Simulation summary

Crystal  Space group  Method  Result  expt.
Pd₂PbSn₃  R3m  PBEsol  crystal density 9.34 g cm⁻³; N(EF) 0.39 per eV per atom  -
Ta₂VO₆  Pnnm  r2SCAN  cell volume per atom 11.6 A^3/atom  Ta2VO6 (P42/mnm): volume = 11.05 Å³/atom (diffraction)
Au₂ReCl₆  Fm3̄m  r2SCAN  crystal density 6.32 g cm⁻³; decomposition energy ΔEd (compound minus competing phases) 355 meV/atom; cohesion energy 2.71 eV per atom; N(EF) 0.10 per eV per atom  -
La₂Yb₇As₆  R3̄  PBE  crystal density 8.01 g cm⁻³; decomposition energy ΔEd (compound minus competing phases) 73 meV/atom; cohesion energy 3.66 eV per atom; N(EF) 0.66 per eV per atom  -